First-principles data

GGA-PBEsol predicts that Fe5B2Si in I4/mcm, no. 140 has a volume of 9.4 Å3/atom.
r²SCAN predicts that Ga3Al3As2Sb4 in Cm, no. 8 has a shortest Sb nearest-neighbour distance of 2.630 Å and a d_max from Sb to its first coordination shell of 2.690 Å.
GGA-PBEsol predicts that Cs2Ni3P2I2 in Fmm2 (-1% biaxial strain in the (100) plane) has an E_strain of 0.633 meV/atom and a mean in-plane normal stress in the tension-positive convention of -0.324 GPa.
r²SCAN predicts that AlInGa2S6 in R3, no. 146 (-1.5% uniaxial strain along [11-20]) has a calculated minimum direct band gap of 1.823 eV.
LDA gives ordered W0.375Mo0.625 in C2/m, no. 12 (+4.5% shear strain between [001] and [010]) an electronic density of states near the Fermi level (within about 0.2 eV) of 0.543 states/eV per atom.
GGA-PBE predicts that GaN in P63/mmc, no. 194 has a ρ of 5.946 g/cm3, an avg. NN distance r_NN of 1.920 Å, a length of lattice vector a of 3.326 Å, a lattice parameter c of 4.883 Å and an average nearest-neighbor distance at the 5-coordinate Ga site of 2.129 Å. Experimentally, GaN (hexagonal, P63mc) has a density of 6.1 g/cm³ (293 K).
GGA-PBEsol predicts that SnGe2O6 in C222, no. 21 has a volume of 18.3 Å3/atom.
HSE gives a sheet of ZrSnS2Se2 a calculated minimum direct band gap of 1.115 eV.
vdW-DF gives SiGe2C in P3m1, no. 156 (remark: doubtful: it relaxed to a cell whose proportions differ from the given one's by over 8%) a ΔH_f of 0.71 eV/atom.
r2SCAN+D3(BJ) gives AuCu2Sn3 in Cm (+1.5% biaxial strain in the (001) plane) a volume of 20.0 Å3/atom.
r²SCAN gives GaAl4As5 in Cm (-2% uniaxial strain along [001]) an orientationally averaged effective hole mass (harmonic average) of 0.257 m0, an E_strain of 4.079 meV/atom and an applied uniaxial stress (σ > 0 for tension) of -2.828 GPa.
PW91 predicts that MgAg in Cmcm, no. 63 has an electronic density of states near the Fermi level (within about 0.2 eV) of 0.304 states/eV per atom and a ⟨v_F⟩ of 11.54 10⁵ m/s.
GFN1-xTB (tight binding) predicts that ordered AlP0.5As0.5 in R3m, no. 160 (+2.4% biaxial strain in the (0001) plane) has an E_strain of 10.53 meV/atom and a mean in-plane normal stress in the tension-positive convention of 3.140 GPa.
GFN1-xTB (tight binding) gives HfTi5N6 in P2/m, no. 10 a B_0 of 224 GPa.
GGA-PBE predicts that spinel ZnIn2O4 (+2% uniaxial strain along [111], other dimensions held) (remark: doubtful) has an orientationally averaged effective hole mass (harmonic average) of 1.611 m0.
LAK predicts that Ta2RuCu in P4mm, no. 99 has an electronic density of states near the Fermi level (within about 0.2 eV) of 0.387 states/eV per atom and a ⟨v_F⟩ of 4.305 10⁵ m/s.
MS2 gives Zr3GeO8 in C2/m, no. 12 a calculated minimum direct band gap of 2.585 eV.
r²SCAN predicts that SiSn in F-43m has a volume of 27.2 Å3/atom.
PET-MAD-S 1.6 (machine-learned potential) gives GaAlN2 in P3m1 (P3m1 order with 50% unlike pairs) a volume of 10.9 Å3/atom.
MACE-MPA-0+D3(BJ) (machine-learned potential) gives In3Ga2AlSb6 in Cm, no. 8 (+1.5% biaxial strain in the (001) plane) a volume of 32.3 Å3/atom.
GGA-PBE predicts that MgSnN2 in R3m, no. 160 (on the lattice of MgGeN2) has a minimum optical phonon frequency ω_min at the Γ point (imaginary modes negative) of 83.76 cm-1.
r2SCAN+rVV10 predicts that SiGa in I-4m2, no. 119 has an electronic density of states near the Fermi level (within about 0.2 eV) of 0.422 states/eV per atom and a ⟨v_F⟩ of 11.53 10⁵ m/s.
GGA-PBE gives Li3Bi in P63/mmc, no. 194 an effective mass of electrons of 0.28 m0.
GGA-PBE predicts that MoCu5 in Cm, no. 8 has an electronic density of states near the Fermi level (within about 0.2 eV) of 0.573 states/eV per atom.
PET-OMAD-S (machine-learned potential) gives MoB in I41/amd (-2.4% biaxial strain in the (110) plane) a volume of 9.8 Å3/atom. As measured, unstrained MoB (I41/amd) has a volume of 10.23 Å³/atom (diffraction).
GGA-PBEsol gives HfV3O8 in Pmmm, no. 47 (+3% biaxial strain in the (001) plane) a net spin moment of 0.25 Bohr magnetons per atom.
PBE+D3(BJ) predicts that Sb2Se2Te in R-3m, no. 166 (+1% biaxial strain in the (0001) plane) has a volume of 28.1 Å3/atom. As measured, unstrained Sb2Se2Te (R3m) has a volume of 28.79 Å³/atom (diffraction).
GGA-PBEsol gives Bi2ScIn3N6 in C2, no. 5 an effective mass of electrons of 0.30 m0.
SevenNet-l3i5 (machine-learned potential) gives Al4O3 in P21/m (remark: doubtful: it includes the strain energy of another functional's geometry) a ΔH_f of -1.80 eV/atom.
PET-OMat-S (machine-learned potential) predicts that Sn2HfGeN4 in Cm, no. 8 has a volume of 15.9 Å3/atom.
GGA-PBEsol predicts that Zr3Ta3Al2C4 in P3m1, no. 156 has a volume of 14.3 Å3/atom.
r²SCAN predicts that A15 V3Si in Pm-3n (-3% biaxial strain in the (111) plane) has an electronic density of states near the Fermi level (within about 0.2 eV) of 1.214 states/eV per atom, an E_strain of 21.37 meV/atom and a mean in-plane normal stress in the tension-positive convention of -10.51 GPa.